Ag3SO4F (space group P-43m); optB86b-vdW; volume: 13.8 Å³/atom
intermetallic PtPd2Cd (space group P4/mmm); rev-vdW-DF2; volume: 16.2 Å³/atom
W2VS5Te (space group Cm); r²SCAN+D3(BJ); volume: 19.3 Å³/atom
intermetallic RuNi2Al3 (space group P4/mmm); r²SCAN+rVV10+SOC; volume: 12.3 Å³/atom
silver vanadium selenide (Ag3VSe4) (space group P-43m); optB88-vdW; volume: 28.8 Å³/atom
InGa5P3Sb3 (space group P3m1), -3% biaxial strain in the (11-20) plane; PET-MAD-S 1.6 (machine-learned potential); volume: 24.4 Å³/atom
GaSiO3 (space group P-31m); HSE; volume: 11.5 Å³/atom
NaIF2 (space group P63/mmc); r²SCAN; volume: 20.8 Å³/atom
Sr3PCl3 (space group Pm-3m); PET-OMAD-S (machine-learned potential); volume: 30.2 Å³/atom
BaSiF6 (space group R-3m); GGA-PBEsol; volume: 13.0 Å³/atom; vs measured: volume 13.08 Å³/atom (diffraction)
Pt4P3N5 (space group R3); MS-PBEl; volume: 11.6 Å³/atom
intermetallic Rh3CoGa2 (space group P-3m1); PET-OMat-S (machine-learned potential); volume: 13.6 Å³/atom
yttrium bismuth oxide (YBiO3) (space group R3c); SCAN+rVV10; volume: 15.5 Å³/atom
potassium barium strontium iodide (K2BaSrI6) (space group R3); GGA-PBEsol; volume: 48.5 Å³/atom
CaMg3Rh4N4 (space group I4/mmm); HSEsol; volume: 12.9 Å³/atom
AgAuAl2O4 (space group P-6m2), at 5 GPa; GGA-PBEsol; volume: 10.7 Å³/atom
intermetallic La7In (space group Fm-3m), +3% uniaxial strain along [110]; HISS; volume: 36.6 Å³/atom
CuAgHgSnSe2Te2 (space group C2), +0.8% biaxial strain in the (010) plane; GGA-PBEsol; volume: 28.4 Å³/atom
Ta2WMoN4 (space group Pmm2); TM; volume: 10.5 Å³/atom
silver nickel oxide (AgNiO2) (space group C2/m); GGA-PBEsol; volume: 10.6 Å³/atom; vs measured: AgNiO2 (R-3m): volume 11.45 Å³/atom (diffraction)
strontium calcium bismuth oxide (SrCa4Bi2O2) (space group Pmm2); GGA-PBEsol; volume: 24.5 Å³/atom
francium indium oxide (FrInO2) (space group I-42d), -1% uniaxial strain along [100]; SCAN+rVV10; volume: 21.3 Å³/atom
barium copper gold oxide (Ba2CuAuO4) (space group P4/mmm); HSE; volume: 17.1 Å³/atom
intermetallic TiTaNbIr (space group F-43m); HSE; volume: 16.0 Å³/atom